DFT results

Task: estimate the r2SCAN meta-GGA result for PdPb2 (I4/mcm) (+1% biaxial strain in the (001) plane).
Answer: calculated bandgap energy 0.00 eV
When unstrained PdPb2 (I4/mcm) is measured, the band gap is 0 eV (a metal, no gap).

Task: estimate the HSEsol result for Br6OsTl2 (Fm-3m, #225) (on the lattice of K2OsBr6).
Answer: calculated bandgap energy 0.00 eV